crystal, symmetry, method, index of refraction, double refraction, lab value
TiV3O9, C2/m, "HSE06, on the structure from r²SCAN+U, of the electrons alone, at long wavelengths", 2.429, 0.506, -
magnesium vanadium oxide (MgVO₃), "P1̄, #2", "HSE06, on the structure from r²SCAN+U, of the electrons alone, at long wavelengths", 2.103, 0.317, -
CrO₆SbZr, "P4₂nm, #102", "HSE06, on the structure from r²SCAN+U, of the electrons alone, at long wavelengths", 2.085, 0.139, -
magnesium cadmium tungsten oxide (Mg₂CdWO₆), "R3, #146", "r²SCAN, of the electrons alone, at long wavelengths", 2.065, 0.037, -
Al₂O₁₁Te₄, "Pc, #7", "HSE06, of the electrons alone, at long wavelengths", 1.906, 0.041, -
Bi₂Fe₂H₂O₁₀Zn, "P2₁/c, #14", "PBEsol+U, on the structure from r²SCAN+U, of the electrons alone, at long wavelengths", 2.785, 0.257, -
FeO₅SbSr, "Pbam, #55", "HSE06, on the structure from r²SCAN+U, of the electrons alone, at long wavelengths", 1.960, 0.188, -
α-BiFeO₃, -, "HSE06, on the structure from r²SCAN+U, of the electrons alone, at long wavelengths", 2.518, 0.126, "size of the birefringence = 0.34 (at 550 nm, optically negative, 297 K, retardation measured on an oblique cut); BiFeO3 (R3c): refractive index = 2.6 (film, at 635 nm, transmission)"